formula; space group; case; functional; remark; result; experiment
Li2ZnTaO4; P-6m2; -; WC; -; DOS near E_F (about ±0.2 eV) 0.079 states/eV per atom; -
tetragonal Si₂W; -; [001] axis strained uniaxially by -3.6%; DFT (PBE); -; "length of lattice vector a 3.249 Å; c 7.581 Å; theoretical density 9.963 g/cm3; average nearest-neighbor distance ⟨d_NN⟩ 2.520 Å; shortest W–neighbor distance in the first coordination shell 2.534 Å; longest W bond length in the first coordination shell 2.618 Å"; unstrained Si2W (tetragonal, I4/mmm): a = 3.21, c = 7.88 Å, density 9.87 g/cm³ (theoretical density)
AlB2N2As; Cm; -; rVV10; -; electron effective mass 0.48 m₀; -
PbFCl-type BaFI; -; -; DFT (PBEsol); doubtful; directional harmonic mean hole mass ⟨1/m_h*⟩⁻¹ 0.855 m₀; -
ordered W₀.₅Mo₀.₅Se₂; -; two-dimensional (2D) nanosheet, biaxial in-plane strain ε = -2%; DFT (PBE); -; "average nearest-neighbor distance ⟨d_NN⟩ 2.531 Å; height difference Δz between the highest and lowest atoms 3.397 Å; shortest Se–neighbor distance in the first coordination shell 2.530 Å; longest Se bond length in the first coordination shell 2.534 Å"; -
orthorhombic Si₄TaTi₂Zr; Pmmm; -; BLYP; -; DOS near E_F (about ±0.2 eV) 0.566 states/eV per atom; -
MgZnO2; R-3m; -; vdW-DF-cx; -; ΔH_f -2.38 eV per atom; -
TiP-type AsZr; -; -; DFT (PBEsol); -; "length of lattice vector a 3.785 Å; c 12.84 Å; theoretical density 6.926 g/cm3; average nearest-neighbor distance ⟨d_NN⟩ 2.680 Å; shortest interatomic distance involving Zr 2.648 Å"; a = 3.805 Å (powder X-ray diffraction)
NiFe; Pm-3m; -; SCAN; -; "DOS near E_F (about ±0.2 eV) 1.208 states/eV per atom; avg. Fermi velocity v_F 3.339 10⁵ m/s; spin polarization near the Fermi level -77.64 %; maximum spin magnetic moment on a single atom 3.040 Bohr magnetons"; Fe0.5Ni0.5 (alloy, Fm-3m): ordered moment 2.6 μB (for Fe, neutron diffraction and magnetometry)
rhombohedral GeSe; R3m; -; PET-OMAD-S (machine-learned potential); -; lowest ω_opt(Γ) (< 0 if imaginary) 95.26 1/cm; -
cubic BePd; Pm3̄m; using the BeNi cell parameters; PW91; -; "DOS near E_F (about ±0.2 eV) 0.272 states/eV per atom; avg. Fermi velocity v_F 6.705 10⁵ m/s"; -
tetragonal INdO; P4/nmm; pressurized to 2 GPa; PBE+D3(BJ); -; maximum spin magnetic moment on a single atom 2.870 Bohr magnetons; -
cubic Sb₂Se₃Y₄; P4̄3m; using the Y₄Sb₂Te₃ cell parameters; DFT (PBE); -; electron effective mass 0.23 m₀; -
trigonal Ge₃SSe₂; P3̄m1; -; SCAN; doubtful: it includes the strain energy of another functional's geometry; ΔH_f -0.17 eV per atom; -
tetragonal CuFGeP; P4/mmm; -; DFT (PBE); -; "DOS near E_F (about ±0.2 eV) 0.171 states/eV per atom; avg. Fermi velocity v_F 10.77 10⁵ m/s"; -
hexagonal MoSe₂SnTe₂; P6̄m2; -; PBE+rVV10L; -; mean atomic volume 25.1 Å3/atom; -
Te₂W; -; two-dimensional (2D) nanosheet, biaxial in-plane strain ε = +3%; WC; -; EA 4.08 eV; -
Mn5HgTe6; P3m1; -; MACE-MPA-0 (machine-learned potential); -; "G_Hill 12.33 GPa; isotropic Young's modulus in the Voigt–Reuss–Hill (VRH) scheme 33.55 GPa; elastic constant C11 56.05 GPa; elastic constant C12 32.71 GPa; elastic constant C13 29.23 GPa; elastic constant C33 66.14 GPa"; -
orthorhombic ordered W₀.₅Mo₀.₅Pt; Pmm2; -; MACE-MPA-0 (machine-learned potential); without LO-TO splitting; top zone-centre optical mode 179 1/cm; -
cubic S₃W; Pm3̄m; +4.5% (001) biaxial strain, out-of-plane dimension fixed; GFN1-xTB (tight binding); -; lowest ω_opt(Γ) (< 0 if imaginary) -188.9 1/cm; -
CGe; -; two-dimensional (2D) nanosheet, uniaxial ε = +1.6% along the shortest lattice translation; DFT (PBEsol); without LO-TO splitting; top zone-centre optical mode 851 1/cm; -
NbRh; P4/mmm; -; rSCAN; -; theoretical E_gap 0.00 eV; band gap 0 eV (L1_0, a metal, no gap)
trigonal Cd₂HgSeTe₂; P3m1; -; DFT (PBEsol); -; mean atomic volume 32.3 Å3/atom; -
monoclinic Mn₂P₁₀Si₂V; C2/c; -; DFT (PBE); -; mean atomic volume 14.8 Å3/atom; -